Computed values

- NiCuAl2 intermetallic (Cmmm, #65): DFT-LDA cell volume per atom 13.8 Å3/atom
- NiCu7 intermetallic (Fm-3m, #225): DFT (PBEsol) cell volume per atom 11.2 Å3/atom
- NaGe2N3 (Cmc21, #36): r2SCAN+D3(BJ)-ATM theoretical Eg^dir 3.302 eV
- w-BN (P63mc), at 2 GPa: DFT-LDA total (electronic + ionic) dielectric constant 6.6; vs expt.: BN (phase not stated) at ambient pressure: static permittivity 4 (ceramic, at 1 MHz)
- Fe3Co2Ni intermetallic (P-3m1, #164): PET-OMat-S (machine-learned potential) cell volume per atom 11.5 Å3/atom
- indium gallium selenide InGaSe2 (P-6m2, #187), +0.8% biaxial strain in the (0001) plane: PET-OMAD-S+D3(BJ) (machine-learned potential) cell volume per atom 25.4 Å3/atom
- cubic CsO4Cl (F-43m), +2.4% biaxial strain in the (111) plane: SevenNet-l3i5 (machine-learned potential) E_strain 1.110 meV/atom, average in-plane stress (tensile positive) 0.331 GPa
- IrNiAs (P4/nmm): DFT (PBEsol) density 13.72 g/cc, mean NN distance 2.357 Å, a-axis length 3.603 Å, length of lattice vector c 6.075 Å, mean Ir-site bond distance (CN = 13) 2.806 Å
- barium tin lead oxide Ba6SnPbO2 (Fm-3m, #225): PBE0 theoretical Eg^dir 0.488 eV
- holmium manganese silicide Ho2Mn3Si (Cmcm, #63): DFT (PBE) a-axis length 5.184 Å, unit cell dimension b 9.144 Å, length of lattice vector c 8.461 Å
- Hf2GeSiO8 (Cmmm): DFT (PBEsol) density 7.718 g/cc, mean NN distance 1.871 Å, a-axis length 6.414 Å, unit cell dimension b 6.555 Å, length of lattice vector c 5.994 Å, mean Hf-site bond distance (CN = 6) 2.053 Å
- In2AlAsSb2 (P3m1, #156), at 4 GPa: DFT (PBEsol) a-axis length 4.331 Å, length of lattice vector c 10.56 Å, density 5.565 g/cc, mean NN distance 2.584 Å, minimum first-shell coordination distance d_min of As 2.413 Å, maximum distance from As to its first-shell neighbors 2.619 Å
- Fe2CoZn intermetallic (P4/mmm, #123), on the lattice of Fe2CoAl: DFT (PBE) bulk modulus B0 167 GPa
- layered LiNiO2 (R-3m, #166), at 5 GPa: PET-OMat-S (machine-learned potential) cell volume per atom 8.3 Å3/atom
- CuBiSe2 (P3m1): vdW-DF-C09 (remark: doubtful: it includes the strain energy of another functional's geometry) E_f -0.01 eV/atom; vs expt.: CuBiSe2 (phase not stated): formation enthalpy -105.9 kJ/mol, or -0.2744 eV/atom (298 K, EMF)
- Hf2Te3S3, isolated sheet: DFT-LDA (remark: doubtful) work function φ 4.85 eV
- InGa5N6 (Cm), +3% uniaxial strain along [100], other dimensions held: DFT (PBEsol) effective mass of electrons 0.12 m0
- ZnSiO3 (Ibam, #72): r2SCAN meta-GGA (remark: doubtful: it includes the strain energy of another functional's geometry) ΔE relative to Cm -261.6 meV/atom
- tin selenide SnSe, isolated sheet: HSE06@PBE E_vac − E_VBM 4.57 eV
- aluminum nitride AlN: MACE-MPA-0 (machine-learned potential) cell volume per atom 10.7 Å3/atom; vs expt.: volume 10.43 Å³/atom (diffraction)
- scandium aluminum oxide ScAlO3 (R32, #155), +1% uniaxial strain along [0001]: DFT (PBEsol) E_strain 0.755 meV/atom, σ_uniaxial (tensile > 0) 2.564 GPa
- cadmium mercury zinc sulfide CdHgZn2S4 (P3m1, #156), P3m1 order with 20% unlike pairs: Stillinger-Weber (force field) cell volume per atom 22.2 Å3/atom
- Mg2AsBr (R3m, #160): PBE+D3(BJ) a-axis length 4.365 Å, length of lattice vector c 20.30 Å, density 3.027 g/cc, mean NN distance 2.552 Å
- Mg2AsCl (P3m1, #156): PBE+D3(BJ) theoretical Eg^dir 1.367 eV